First-principles data

GaAlAsP (space group R3m) / the study of doping limits (r2SCAN+rVV10, against HSE06's band edges) / n-type doping limit (E_CBM − EF): -0.209 eV / p-type Fermi level limit above Ev: -0.41 eV
PtCuAl4 (space group P4/mmm) / DFT (r2SCAN) / density: 6.15 g/cc / decomposition energy (negative if stable): 4 meV atom⁻¹ / crystal binding energy relative to isolated atoms: 4.58 eV/atom / D(EF): 0.35 per eV per atom
rhombohedral Na6PdSn2(10-11) (space group R-3m, rhombohedral) / DFT (r2SCAN) / workfunction: 2.58 eV
orthorhombic Fe5NiGa6 (space group Cmmm, orthorhombic) / DFT (r2SCAN) / G-modulus: 66 GPa / Young's modulus: 170 GPa
Y3Co8Sn4 (space group P63mc) / DFT (r2SCAN) (remark: the magnetic order is undecided) / site magnetic moment (max.): 1.98 μB / magnetic polarization J: 0.00 T / unsigned degree of spin polarisation at EF: 0.00 %; vs experiment: saturation moment per atom 0.1693 μB (polycrystal, 2 K, isothermal magnetisation)
trigonal Ni5Cu4 (space group P-3m1, trigonal) / DFT (r2SCAN) / enthalpy of formation: 0.01 eV/atom
In2TeSe4 (space group I4/m) / r2SCAN+rVV10 / density: 5.61 g/cc / decomposition energy (negative if stable): -2 meV atom⁻¹ / crystal binding energy relative to isolated atoms: 3.15 eV/atom
orthorhombic TbCoSi2 (space group Cmcm, orthorhombic) / DFT (r2SCAN) / enthalpy of formation: -0.76 eV/atom
rhombohedral AlTiN2 (space group R-3m, rhombohedral) / DFT-LDA / G-modulus: 215 GPa / Young's modulus: 519 GPa; vs experiment: Ti0.5Al0.5N (alloy): Young's modulus 450 GPa (film, approximate, sputtered coating, residual stress -1.5 GPa)
kyawthuite (BiSbO4) (space group C2/c) / DFT (r2SCAN) / density: 8.31 g/cc / decomposition energy (negative if stable): -73 meV atom⁻¹ / crystal binding energy relative to isolated atoms: 4.21 eV/atom
orthorhombic ErTi4N6 (space group Cmcm, orthorhombic), neutral vacancy on the N sublattice (VN), N-rich limit / DFT (r2SCAN) / energy of formation: 2.75 eV
Ti3Tc2Al (space group P-3m1) / DFT (r2SCAN) / enthalpy of formation: -0.60 eV/atom
trigonal Mn2Ru7 (space group P-3m1, trigonal) / DFT (r2SCAN) / net magnetic moment μ: 0.40 Bohr magnetons per atom
tetragonal LaIr2Ga2 (space group P4/nmm, tetragonal) / DFT (r2SCAN) / density: 11.63 g/cc / decomposition energy (negative if stable): -24 meV atom⁻¹ / crystal binding energy relative to isolated atoms: 5.59 eV/atom / D(EF): 0.41 per eV per atom
monoclinic Ba7Ca(O2)8 (space group Cm, monoclinic) / PBE0 / enthalpy of formation: -1.92 eV/atom
triclinic MnGa14AlO24 (space group P1, triclinic) / hybrid DFT (HSE06) / computed E_gap: 2.96 eV